First-principles data

In experiments on unstrained Fe3Ga (Pm-3m), the volume is 12.67 Å³/atom (diffraction). DFT-r2SCAN predicts that L12 Fe₃Ga (space group Pm3̄m, no. 221) ((001) in-plane biaxial strain of -2%) has an atomic volume of 11.9 A^3/atom.
r²SCAN-L gives rock-salt indium phosphide (uniaxial strain ε = -1.5% along [111]) a mean density of states in a window of roughly ±0.2 eV centred on EF of 0.533 states/eV per atom, an average band velocity magnitude at EF of 6.559 10⁵ m/s, a strain energy per atom of 1.430 meV atom⁻¹ and a uniaxial stress (tension positive) of -1.401 GPa.
DFT-HSE06 predicts that MgAg2SiS4 (space group I-42m) (at 2 GPa) has an atomic volume of 21.1 A^3/atom.
rev-vdW-DF2 gives CN₂Zr₄ (space group I4/mmm, no. 139) a mean density of states in a window of roughly ±0.2 eV centred on EF of 0.522 states/eV per atom.
PET-MAD-S 1.6 (machine-learned potential) predicts that AgCuIn (space group I4mm, no. 107) ((100) in-plane biaxial strain of -1.5%) (remark: without LO-TO splitting) has a highest phonon wavenumber at q = 0 (without LO–TO splitting) of 167 cm-1.
G0W0+BSE gives CCaCsFO₃ (space group P6̄m2, no. 187) a lowest direct exciton binding energy of 1.801 eV and a n(589 nm) with excitonic effects of 1.653.
MS-B86bl gives AgCu₂Pt (space group Ama2, no. 40) (remark: doubtful: it includes the strain energy of another functional's geometry) an E_form of 0.02 eV/atom.
DFT-PBEsol gives Ti2Ta (space group Cmcm) an E_form of 0.09 eV/atom.
DFT-r2SCAN gives Na5NCl2 (space group R-3m) a crystallographic density Dx of 1.999 g/cc, an average nearest-neighbour interatomic distance of 2.573 angstrom, a cell parameter a of 4.233 angstrom, a c of 32.10 angstrom and an average Na-site bond length (first coordination sphere) of 2.621 angstrom.
SevenNet-l3i5 (machine-learned potential) gives Li2ScRhO4 (space group P2/m) (remark: without LO-TO splitting) a highest phonon wavenumber at q = 0 (without LO–TO splitting) of 513 cm-1.
rigid-ion Morse (force field) gives GeMg₄O₈Si (space group P3m1, no. 156) a Hill shear modulus of 49.31 GPa, an E_VRH of 128.6 GPa, a largest normal-mode wavenumber at the simulation cell's Brillouin-zone center of 886.7 cm-1, a mixing energy relative to Mg₂SiO₄ and Mg₂GeO₄ in the P3̄m1 structure of 1.115 meV atom⁻¹, a Voigt-Reuss-Hill Poisson ratio ν_VRH of 0.304 and an aggregate compressional wave velocity VP of 7.094 km s⁻¹.
DFT (LDA) gives AsSb₃Sn₂Zn₂ (space group C2, no. 5) an E_form of -0.04 eV/atom.
DFT-PBEsol predicts that BaPBiO6 (space group P312) has an E_form of -1.87 eV/atom.
DFT-r2SCAN gives CuMg₂Pt (space group Cmmm, no. 65) (keeping the Mg₂PtPd lattice) an average nearest-neighbour interatomic distance of 2.732 angstrom and an average of the 12 shortest interatomic distances from the Cu site of 2.825 angstrom.
DFT (LDA) gives Au₂GaLaTi (space group I4̄m2, no. 119) a mean density of states in a window of roughly ±0.2 eV centred on EF of 0.824 states/eV per atom.
Tersoff (force field) predicts that ZnO (space group F-43m) (-1.6% uniaxial strain along [110]) has a strain energy per atom of 1.670 meV atom⁻¹ and a uniaxial stress (tension positive) of -3.038 GPa.
DFT-PBEsol predicts that Au₂KRbSSe (space group Amm2, no. 38) has an average electronic part of the relative permittivity of 4.857 and a static refractive index n(0) averaged over directions of 2.204.
DFT-r2SCAN gives CdHgO₄Zn₂ (space group R3m, no. 160) a crystallographic density Dx of 7.483 g/cc, an average nearest-neighbour interatomic distance of 2.032 angstrom, a cell parameter a of 3.349 angstrom, a c of 34.81 angstrom and an average of the 4 shortest interatomic distances from the O site of 2.104 angstrom.
vdW-DF-C09 gives Al₂Ga₂InP₅ (space group I4̄m2, no. 119) (keeping the InGa₂Al₂As₅ lattice) a calculated direct gap Eg,dir of 0.978 eV.
SCAN gives Li₂RhSb (space group F4̄3m, no. 216) an atomic volume of 14.8 A^3/atom.
PET-OMat-S (machine-learned potential) predicts that S₄SiZn₂ (space group Fd3̄m, no. 227) has an atomic volume of 18.3 A^3/atom.
MS-PBEl gives Au3Ag (space group Cmmm) (remark: doubtful: it includes the strain energy of another functional's geometry) an E_form of -0.04 eV/atom.
DFT-HSE06 predicts that Hg₂MgS₃ (space group Cmc2₁, no. 36) has a cell parameter a of 12.37 angstrom, a cell length b of 7.141 angstrom, a c of 6.739 angstrom, a crystallographic density Dx of 5.823 g/cc, an average nearest-neighbour interatomic distance of 2.488 angstrom and a mean nearest-neighbour (NN) distance of sulfur for a coordination number of 4 of 2.526 angstrom.
SG4 gives AuPt₆Sb (space group Fm3̄m, no. 225) a compression modulus of 246 GPa.
DFT-PBEsol gives tetragonal YNbO4 (space group I41/a) (remark: doubtful: the cell is unstable against strain in DFT) an elastic stiffness coefficient c11 of 255.4 GPa, an elastic stiffness coefficient c12 of 130.6 GPa, an elastic stiffness coefficient c13 of 68.18 GPa, an elastic stiffness coefficient c33 of 214.7 GPa and an elastic stiffness coefficient c44 of 34.34 GPa.
DFT-PBEsol gives Cd7S2Se2Te3 (space group R3m) a wavenumber of the lowest-lying optical phonon at the Brillouin zone centre (negative if imaginary) of 16.78 cm-1.
DFT-r2SCAN gives Nb6V (space group C2/m) a mean density of states in a window of roughly ±0.2 eV centred on EF of 1.505 states/eV per atom.
DFT-r2SCAN gives Zn4S2SeTe (space group P-4m2) an E_form of -0.81 eV/atom.
When unstrained AgBiOSe (P4/nmm) is measured, the band gap is 0.95 eV (powder, diffuse reflectance). MN12-SX predicts that AgBiOSe (space group P4/nmm, no. 129) ((110) in-plane biaxial strain of +1.5%) has a calculated electronic band gap of 1.17 eV.
DFT-PBEsol predicts that CaCrOS (space group Cmc21) has an atomic volume of 16.3 A^3/atom.
DFT-r2SCAN predicts that K3AlGa2Sb3H3 (space group Cm) has a largest normal-mode wavenumber at the simulation cell's Brillouin-zone center of 1601 cm-1 and a mixing energy relative to KAlSbH and KGaSbH in the R3m structure of 1.625 meV atom⁻¹.
DFT-r2SCAN predicts that Hf4C2SiSn (space group P-6m2) has a calculated electronic band gap of 0.00 eV.